Simulation summary

| formula | space group | system | method | remark | result | expt. |
|---|---|---|---|---|---|---|
| Ti2CN | R-3m | +4.5% shear strain between [0001] and [11-20] | DFT-PBEsol | - | calculated band gap 0.0 eV | - |
| Sc2ReO5 | P4/n | - | DFT-PBE | - | orientationally averaged effective hole mass (harmonic average) 1.731 m_e | - |
| MgCdHgSe3 | P3m1 | - | DFT-HSE06 | - | calculated band gap 1.2 eV | - |
| MoReS4 | - | 2D slab, both in-plane lattice constants changed by -1.6% | PET-OMAD-S (machine-learned potential) | - | wavenumber of the lowest-lying optical phonon at the Brillouin zone centre (negative if imaginary) 108.1 cm⁻¹ | - |
| alpha-Ta2C | P-3m1 | +1% biaxial strain in the (0001) plane | PW91 | doubtful | ⟨v_F⟩ 4.032 10⁵ m/s | - |
| Ti4CN3 | Pmmm | (010) in-plane biaxial strain of -2% | GFN1-xTB (tight binding) | - | strain-induced change in total energy 10.06 meV atom⁻¹; avg. in-plane stress (+ = tension) -9.091 GPa | - |
| GeO | Cmc21 | - | DFT (LDA) | - | E_form -1.2 eV per atom | GeO (phase not stated): formation enthalpy = -62.6 kcal/mol, or -1.36 eV/atom (298.15 K, brown form) |
| CsGaF4 | I-4m2 | - | SevenNet-l3i5 (machine-learned potential) | - | VRH shear modulus G 4.30 GPa; E_VRH 11.62 GPa; C11 22.82 GPa; C12 12.18 GPa; C13 8.19 GPa; C33 17.06 GPa | - |
| Na2Se | P63/mmc | at 0.5 GPa | MACE-MPA-0+D3(BJ) (machine-learned potential) | - | compression modulus 35 GPa | - |
| InGa2Al3N6 | Cm | (010) in-plane biaxial strain of +1.2% | DFT-PBE | - | lattice parameter a 12.07 Å; b 3.199 Å; lattice parameter c 7.751 Å; D_calc 4.818 g cm⁻³; mean distance to the closest neighbouring atom 1.941 Å; distance from gallium to the closest atom in its first coordination shell 1.950 Å | - |
| InGa4AlAs6 | P3m1 | -1.5% uniaxial strain along [0001], other dimensions held | HSE06@PBE | - | calculated band gap 1.0 eV | - |
| Li2PbTiO4 | I-4m2 | - | DFT-PBE | doubtful | average electron effective mass 0.83 m_e | - |
| PbO | - | 2D slab, uniaxially strained in-plane by -1.5%, normal to a shortest lattice vector | DFT-PBE | - | IP 4.5 eV | - |
| NaBeSb | P63/mmc | (0001) in-plane biaxial strain of -2.4% | DFT-PBEsol | - | strain-induced change in total energy 14.22 meV atom⁻¹; avg. in-plane stress (+ = tension) -4.181 GPa | - |
| GeSi2N4 | P21/m | (001) in-plane biaxial strain of +3% | GLLB-SC | - | average electron effective mass 0.38 m_e | - |
| Hf3Ti2N5 | C2/m | +1.5% biaxial strain in (100), no Poisson relaxation | PET-OMAD-S (machine-learned potential) | - | strain-induced change in total energy 8.681 meV atom⁻¹; avg. in-plane stress (+ = tension) 8.217 GPa | - |
| Co10NiCu | P3m1 | -1.6% biaxial strain in the (0001) plane | DFT-PBE | doubtful | density of states within about 0.4 eV of the Fermi energy 0.946 states/eV per atom; electron spin polarization in an energy window around E_F -59.38 %; strain-induced change in total energy 8.722 meV atom⁻¹ | - |
| ReAg2Cl6 | R-3 | - | rVV10 | not the ground state | V/N 23 Å^3/atom | volume = 23.19 Å³/atom (293 K, diffraction) |
| GeCuPF | P4/mmm | - | PET-MAD-S 1.6 (machine-learned potential) | - | E_form -0.6 eV per atom | - |
| Co5Pt2Cu | P3m1 | - | DFT-r2SCAN | - | total magnetic moment per atom 1.2 Bohr magnetons per atom | - |
| InAl2Sb2As | Imm2 | - | PET-OMAD-S (machine-learned potential) | - | compression modulus 51 GPa | - |
| cubic BaCl2 | Fm-3m | - | GW (G0W0 from LDA) | - | calculated E_g (direct) 8.007 eV | - |
| SrTiO3 | R3m | (11-20) in-plane biaxial strain of +2.25% | DFT (LDA) | - | V/N 12 Å^3/atom | unstrained SrTiO3 (Pm-3m): volume = 11.85 Å³/atom (diffraction) |
| ZrS2 | P21/c | - | DFT-r2SCAN | - | D_calc 4.155 g cm⁻³; mean distance to the closest neighbouring atom 2.547 Å; lattice parameter a 6.160 Å; b 6.409 Å; lattice parameter c 6.382 Å; conventional-cell β 99.72 ° | ZrS2 (C6 (CdI2 type), P-3m1): density = 3.87 g/cm³ (298 K) |
| Si2CO6 | C2 | - | DFT-PBE | - | average electron effective mass 0.76 m_e | - |
| Cs2LiBiBr6 | Fm-3m | +1% uniaxial strain along [111], other dimensions held | PBE+D3 | - | calculated E_g (direct) 3.054 eV | - |
| W2S3Se | - | sheet | HSE06@PBE | - | calculated E_g (direct) 2.364 eV | - |
| NaCl | - | - | PBEsol+SOC | - | orientationally averaged effective hole mass (harmonic average) 1.251 m_e | - |
| GeC3O8 | C2 | (001) in-plane biaxial strain of +4.5% | DFT (LDA) | - | average electron effective mass 0.91 m_e | - |
| CsInOS | Pmm2 | - | MACE-MPA-0 (machine-learned potential) | - | V/N 28 Å^3/atom | - |
| Co2GeSi | P4/mmm | at 8 GPa | PET-OMat-S (machine-learned potential) | - | V/N 11 Å^3/atom | - |
| PdAu2Sn | F-43m | - | DFT-r2SCAN | - | calculated band gap 0.0 eV | - |